{"formula": "Mg2PN3", "sg": "Cmc2_1", "xc": "HSE06+D3", "E_form [eV per atom]": -1.15}
{"formula": "Cs24Pr8GaSb15O48", "sg": "P3m1", "xc": "DFT-r2SCAN", "E_form [eV per atom]": -2.09}
{"formula": "Ga6SnTe10", "sg": "C2", "xc": "r²SCAN+rVV10", "E_form [eV per atom]": -0.38}
{"formula": "TiFeSb", "sg": "F-43m", "xc": "DFT-r2SCAN", "E_form [eV per atom]": -0.36}
{"formula": "KTi5Te10", "sg": "P-1", "xc": "r²SCAN+rVV10", "E_form [eV per atom]": -0.86}
{"formula": "NdGa3(BO3)4", "sg": "R32", "xc": "DFT-HSE06", "E_form [eV per atom]": -2.47}
{"formula": "Ag8Zn4Al", "sg": "C2/m", "case": "no spin", "xc": "DFT-r2SCAN", "E_form [eV per atom]": -0.02}
{"formula": "Mg2CdSe3", "sg": "I-4m2", "xc": "r²SCAN+rVV10", "E_form [eV per atom]": -1.21}
{"formula": "Y2Zn3", "sg": "Immm", "xc": "r²SCAN+rVV10", "E_form [eV per atom]": -0.35}
{"formula": "alpha-MnB2O4", "xc": "r²SCAN+U", "E_form [eV per atom]": -2.51}
{"formula": "La4PtTe3", "sg": "Cmmm", "xc": "DFT-r2SCAN", "E_form [eV per atom]": -1.68}
{"formula": "BaW2O6", "sg": "C2/m", "xc": "HSEsol", "E_form [eV per atom]": -2.44}
{"formula": "Na2HfTe3", "sg": "C2/m", "xc": "r²SCAN+rVV10", "E_form [eV per atom]": -1.09}
{"formula": "Cs2Pd2Hg", "sg": "R-3m", "xc": "DFT-r2SCAN", "E_form [eV per atom]": -0.21}
{"formula": "Ba2MnRuO6", "sg": "R-3m", "xc": "DFT-r2SCAN", "E_form [eV per atom]": -2.33}
{"formula": "lithium cuprate", "sg": "Immm", "xc": "r²SCAN+U", "E_form [eV per atom]": -1.61, "measured": "formation enthalpy = -780.6 kJ/mol (powder, 298 K, HCl solution calorimetry at room temperature)"}